Crystal	Space group	System	Method	Result	experiment
BiLi$_{5}$Mn$_{2}$P$_{2}$	I4/mmm, tetragonal	-	r2SCAN	V/N 17 A^3/atom	-
Cs$_{2}$F$_{6}$InLi	P6$_{3}$mc, hexagonal	-	r2SCAN	net magnetization 0.0 μ_B/atom	-
sodium zinc antimonide	P4/nmm, tetragonal	-	HSE06	V/N 25 A^3/atom	volume = 24.61 Å³/atom (diffraction)
B$_{2}$CY	Pbam, orthorhombic	-	r2SCAN	net magnetization 0.0 μ_B/atom	-
spinel zinc aluminum selenide	-	-	HSE06+D3	net magnetization 0.0 μ_B/atom	-
I$_{9}$K$_{4}$Rb$_{5}$	P4/m, tetragonal	-	r2SCAN+rVV10	crystal density 3.06 g cm⁻³; cohesive energy of the solid 2.80 eV atom⁻¹	-
AgCdVO4	I-4	-	r2SCAN	E$_{form}$ -1.7 eV atom⁻¹	-
NaClO2	C2/c	-	PBE	crystal density 2.30 g cm⁻³; ΔE vs. competing phases 280 meV per atom; cohesive energy of the solid 2.83 eV atom⁻¹	density = 2.468 g/cm³
LuMn4Al8	I4/mmm	-	r2SCAN	E$_{FM}$ − E$_{min}$ (minimum over collinear and non-collinear orders) 31 meV per magnetic atom	-
MnCo3B	Pm-3m	-	r2SCAN	net magnetization 1.4 μ_B/atom	-
NaSbBr6	R-3	(0001) surface	r2SCAN+rVV10	ionization potential (semilocal DFT) 7.47 eV; electron affinity at the semilocal level 6.22 eV	-
AsF$_{6}$NaRb$_{2}$	Fm$\bar{3}$m, cubic	-	HSE06	computed minimum vertical gap between the valence and conduction bands 6.09 eV	-
CsHgGaSn	Pnma	-	r2SCAN	computed electronic band gap 0.0 eV	-
ZrMoI2Br4	C2/m	-	r2SCAN+U	net magnetization 0.2 μ_B/atom	-
CsFeO$_{8}$S$_{2}$	P$\bar{3}$, trigonal	-	r2SCAN+U	E$_{form}$ -1.8 eV atom⁻¹	-
ThMnSi	Pnma	-	r2SCAN	E$_{form}$ -0.6 eV atom⁻¹	-